DFT results

Na2ZnSiTe4 [I-4] was studied in PBEsol, where its calculated direct band gap equals 1.668 eV. Within HSE06, CrW₃O₁₂ [No. 8] (P = 20 GPa) is found to have a calculated direct band gap of 2.174 eV. Within HSE12s, ordered Cd₀.₆Zn₀.₄S₀.₂Te₀.₈ [No. 8] is found to have a calculated direct band gap of 1.671 eV. Within LDA, TaMg₂N₃ [No. 15] is found to have a calculated direct band gap of 2.319 eV. Within HSE06, ordered FeSi₀.₇₅Ge₁.₂₅ [No. 5] is found to have a calculated direct band gap of 0.808 eV. C6H5BrN2 [P-1] (at 4 GPa) was studied in HISS+SOC, where its calculated direct band gap equals 3.180 eV. PbF₄ [No. 15] was studied in r2SCANh, where its calculated direct band gap equals 3.059 eV. Within HSE06, InK₂Br₄Cl [No. 107] is found to have a calculated direct band gap of 3.937 eV. ordered Cs₁.₅Rb₀.₅Se [No. 115] (in the unit cell of Cs₃RbS₂) was studied in optB88-vdW, where its calculated direct band gap equals 1.784 eV. Within HSE06, CdAg₂SiSe₂Te₂ [No. 42] ((001) biaxial strain, ε = -1%) is found to have a calculated direct band gap of 1.067 eV, an energy relative to the unstrained structure of 0.989 meV per atom and an average in-plane stress (tensile positive) of -0.514 GPa. Within GW (G₀W₀@HSE06), ordered AgCNTe₀.₇₅S₀.₂₅ [No. 6] (+4.5% biaxial (001) strain at constant perpendicular cell length) is found to have a calculated direct band gap of 3.325 eV and a median energy of optical excitations of 7.190 eV. Within HSE06, AlScK₂F₄Cl₄ [No. 139] is found to have a calculated direct band gap of 6.119 eV. t-VLaO₄ ((001) biaxial strain, ε = +0.75%) was studied in PBEsol, where its calculated direct band gap equals 3.045 eV. CoCl₃ [No. 12] was studied in LDA, where its calculated direct band gap equals 1.063 eV. SnMg₂S₄ [No. 121] ((100) biaxial strain, ε = +1.2%) was studied in HSE06, where its calculated direct band gap equals 3.667 eV, its energy relative to the unstrained structure equals 0.839 meV per atom and its average in-plane stress (tensile positive) equals 0.464 GPa. As measured, unstrained SnMg2S4 (orthorhombic, Pnma) has a band gap of 2.05 eV (approximate). Y₂ZnGeN₄ [No. 121] was studied in M11, where its calculated direct band gap equals 8.043 eV. Within HSE06, Mg2Zn3S2Se3 [Imm2] is found to have a calculated direct band gap of 2.981 eV and a mh* (harmonic average over directions) of 0.534 m0. Within r2SCANh, CdS [No. 160] is found to have a calculated direct band gap of 2.174 eV. Experimentally, CdS (P63mc) has a band gap of 2.41 eV. C₁₂H₈AuN₅O₃ [No. 5] ((001) biaxial strain, ε = -1.5%) was studied in r2SCANh, where its calculated direct band gap equals 2.152 eV. PtRaCl₆ [No. 166] ((0001) biaxial strain, ε = -0.75%) was studied in r2SCAN, where its calculated direct band gap equals 1.815 eV. Ga3Al2As5 [I-4m2] (+2% biaxial strain in the (001) plane, other dimensions held) was studied in r2SCAN, where its calculated direct band gap equals 1.114 eV. Experimentally, Al0.40Ga0.60As (alloy, F-43m) has a band gap of 1.92 eV (film, 296 K, band-edge photoluminescence peak energy, composition by AES). Within HSE06, PtTe [No. 84] is found to have a calculated direct band gap of 0.835 eV. Hf₂Pb₃S₇ [No. 139] was studied in SCAN+rVV10, where its calculated direct band gap equals 1.431 eV. Within r2SCAN, ordered Mg₀.₂Cd₀.₈S₀.₆Te₀.₄ [No. 160] is found to have a calculated direct band gap of 0.587 eV. Within r2SCAN+rVV10, C₈H₇BrO₂Ru [No. 2] (P = 6 GPa) is found to have a calculated direct band gap of 2.691 eV. GaIn₂BN₄ [No. 121] was studied in HSE06, where its calculated direct band gap equals 1.720 eV. ordered GeS₀.₅Se₀.₅ [No. 160] was studied in rVV10, where its calculated direct band gap equals 1.306 eV. As measured, GeS0.5Se0.5 (alloy, Pnma) has a smallest direct gap of 1.38 eV (polarised absorption and photoreflectance). SrSiCl₆ [No. 225] was studied in TASK, where its calculated direct band gap equals 4.619 eV. Within HSE06, KTP-type TiRbPO₅ (P = 5 GPa) is found to have a calculated direct band gap of 4.925 eV and a mh* (harmonic average over directions) of 1.765 m0. When TiRbPO5 (Pna21) at ambient pressure is measured, the optical gap is 3.22 eV (along c, polarized transmission). ordered Sr₀.₈Ca₀.₂Te [No. 166] (in the unit cell of Ba₄CaTe₅) was studied in evGW@r2SCAN, where its calculated direct band gap equals 3.675 eV. NaKPH [No. 156] was studied in HSEsol, where its calculated direct band gap equals 2.080 eV and its mh* (harmonic average over directions) equals 0.960 m0. Within QSGW, Ba2MgSeO6 [Fm-3m] is found to have a calculated direct band gap of 3.994 eV and a median energy of optical excitations of 12.88 eV.